KF3 (R-3m) / HSE06 / heat of formation: -1.33 eV per atom
NbHgO3 (I4_1/amd) / r²SCAN+rVV10 / heat of formation: -2.15 eV per atom
LaIO4 (Cc) / r²SCAN+D4 / heat of formation: -1.87 eV per atom
K5BN2Cl2 (Immm) / r²SCAN / heat of formation: -1.18 eV per atom
BaCd3Te4 (P3121) / r²SCAN+rVV10 / heat of formation: -0.74 eV per atom
CuCaH (Cmcm) / r²SCAN / heat of formation: -0.23 eV per atom
CsGeIBr2 (P2_12_12_1) / r²SCAN+rVV10 / heat of formation: -1.12 eV per atom
α-germanium selenide / r²SCAN+rVV10 / heat of formation: -0.22 eV per atom; vs experiment: formation enthalpy = -50.3 kJ/mol (298.15 K)
UCo2O6 (P-31m) / r²SCAN / heat of formation: -2.15 eV per atom
BiBa (Cmmm) / r²SCAN+rVV10 / heat of formation: -1.04 eV per atom
TlAgTe (Pnma) / r²SCAN / heat of formation: -0.26 eV per atom; vs experiment: formation enthalpy = -62.8 kJ/mol (298 K, EMF)
ZnGeTe5 (I-4) / r²SCAN+rVV10 / heat of formation: -0.15 eV per atom
BaBNF2 (P321) / r²SCAN / heat of formation: -3.02 eV per atom
PdCuTe3 (R3m) / optB86b-vdW / heat of formation: -0.17 eV per atom
Ag2NaHS2 (P3m1) / r²SCAN / heat of formation: -0.42 eV per atom
HgPbS2 (R-3m) / r²SCAN / heat of formation: -0.35 eV per atom
tungsten trioxide (P6_3cm) / r²SCAN / heat of formation: -2.30 eV per atom; vs experiment: WO3 (yellow, P21/c): formation enthalpy = -2.18 eV/atom (298 K)
NiBaGeN (P4/nmm) / r²SCAN / heat of formation: -0.54 eV per atom
Au4BaK (P6/mmm) / r²SCAN+rVV10 / heat of formation: -0.49 eV per atom
Li2SnTe2 (P-3m1) / r²SCAN+rVV10 / heat of formation: -0.79 eV per atom
Sr2CrSbO6 (C2/m) / r²SCAN+U / heat of formation: -2.62 eV per atom
CsTa3Te3 (P63/m) / r²SCAN+rVV10 / heat of formation: -0.48 eV per atom
Y2PI2 (P-3m1) / r²SCAN+rVV10 / heat of formation: -1.77 eV per atom
Hf3CBi (Cmcm) / r²SCAN / heat of formation: -0.58 eV per atom
cesium metaarsenite (P-4) / r²SCAN / heat of formation: -1.61 eV per atom
Cs2Ge2Br3Cl3 (P3m1) / r²SCAN+rVV10 / heat of formation: -1.38 eV per atom
rock-salt tin telluride / vdW-DF3-opt2 / heat of formation: -0.30 eV per atom; vs experiment: formation enthalpy = -59.4 kJ/mol
InHgRh3Sc (P3m1) / r²SCAN / heat of formation: -0.60 eV per atom
silver thiophosphate (I-42m) / HSE06+D3 / heat of formation: -0.24 eV per atom
tin selenohypodiphosphate (R-3) / HSE06+D3 / heat of formation: -0.25 eV per atom
barium imide (R3m) / r²SCAN / heat of formation: -0.70 eV per atom; vs experiment: BaNH (Fm-3m): formation enthalpy = -225 kJ/mol (298 K)
InCuSiO4 (I-4) / r²SCAN / heat of formation: -1.88 eV per atom